Calculated properties

crystal & symmetry & case & experiment & theory & remark & result \\
\hline
Li$_{2}$Se$_{2}$V & No. 42 & +2% (001) biaxial strain & - & PW91 & - & density of states within about 0.2 eV of the Fermi energy 0.513 states/eV per atom; degree of spin polarisation around E$_{F}$ 99.94 %; max. atomic spin moment m$_{s}$ 2.918 μ_B \\
ordered Ge$_{0.5}$Si$_{2.5}$N$_{4}$ & No. 82 & - & - & HSE06@PBE & - & calculated minimum direct energy gap 5.215 eV \\
AlCu & P4/mmm & on the lattice of CuNi & - & PBE & - & density of states within about 0.2 eV of the Fermi energy 0.310 states/eV per atom \\
C$_{2}$FSc$_{3}$ & No. 164 & P$\bar{3}$m1 configuration, 33% heteroatomic pairs & - & LDA & - & calculated bandgap energy 0.38 eV \\
Sc2ReO5 & P4/n & - & - & r2SCAN+D3(BJ) & doubtful: the cell is unstable against strain in DFT & C44 23.91 GPa; Hill-averaged Poisson ratio 0.372; longitudinal acoustic velocity (polycrystalline average) 5.808 km/s; transverse acoustic velocity v$_{T}$ in polycrystalline form 2.619 km/s; Debye temperature from elastic wave velocities 396.4 K \\
CdBe3F8 & C2/m & - & - & PET-MAD-S 1.6 (machine-learned potential) & without LO-TO splitting & highest Γ-point phonon frequency 787 cm⁻¹ \\
AlGaSc$_{2}$Se$_{6}$ & No. 146 & - & - & MACE-MPA-0 (machine-learned potential) & - & bulk elastic modulus 47 GPa \\
Fe & Fm-3m & - & a = 3.591 Å (γ, fcc, 295 K); Fe (Im-3m): density = 7.86 g/cm³ (pure) & PBEsol & - & ρ 9.375 g cm⁻³; average nearest-neighbor distance 2.410 Å; a 3.408 Å; ⟨d$_{NN}$⟩ (Fe site, 12-fold coordination) 2.410 Å \\
Ga2AlAs3 & Imm2 & -0.8% uniaxial strain along [010] & - & PBE & - & directional harmonic mean hole mass ⟨1/m$_{h}$*⟩⁻¹ 0.108 m0; ΔE vs. the undeformed cell 0.536 meV atom⁻¹; stress along the uniaxial loading direction (positive for tension) -0.851 GPa \\
BeLiSb & No. 194 & - & - & PET-MAD-S 1.6 (machine-learned potential) & - & isotropic shear modulus μ (Hill approximation) 25.66 GPa; Young's modulus E in the Hill approximation 63.70 GPa; C11 143.4 GPa; C12 43.10 GPa; C13 5.96 GPa; C33 45.03 GPa \\
hcp titanium & - & at p = 16 GPa & Ti (P63/mmc) at ambient pressure: a = 2.95, c = 4.72 Å, density = 4.5 g/cm³ (298 K) & PBEsol & - & a 2.788 Å; unit-cell parameter c 4.423 Å; ρ 5.340 g cm⁻³; average nearest-neighbor distance 2.735 Å; shortest Ti nearest-neighbour distance 2.735 Å; longest Ti–neighbour distance in the first coordination sphere 2.788 Å \\
WC-type niobium nitride & - & at p = 6 GPa & NbN (P-6m2) at ambient pressure: volume = 10.44 Å³/atom (diffraction) & MACE-MPA-0 (machine-learned potential) & - & volume per atom 10.8 Å3/atom \\
thiospinel nickel cobalt sulfide & - & -3.6% (110) biaxial strain & - & PET-OMat-S (machine-learned potential) & - & ΔE vs. the undeformed cell 27.92 meV atom⁻¹; mean in-plane stress σ$_{∥}$ (positive = tensile) -9.462 GPa \\
AuBr$_{2}$ClCs & No. 8 & at p = 0.5 GPa & - & PBE & - & volume per atom 34.5 Å3/atom \\
CuAu-ordered Ga2AsP & P-4m2 & - & - & PBEsol & - & volume per atom 21.3 Å3/atom \\
TaTeSe & - & sheet, +2.4% uniaxial strain in its plane, at right angles to a shortest lattice vector & - & r²SCAN & - & in-plane strain perpendicular to the loading direction -0.706 % \\